First-principles data

delafossite CuScO₂ in R3̄m, hafnium dopant on a copper site, substituted fraction x = 1/7 by B1WC → computed widest gap near the Fermi level 1.216 eV, computed gap between filled and empty levels 0.000 eV, net spin moment of the cell 1 μB, largest spin moment on one atom 0.397 μB [experiment: undoped CuScO2 (3-layer polytype, R-3m): optical gap = 3.88 eV (powder, UV-vis absorption spectra)]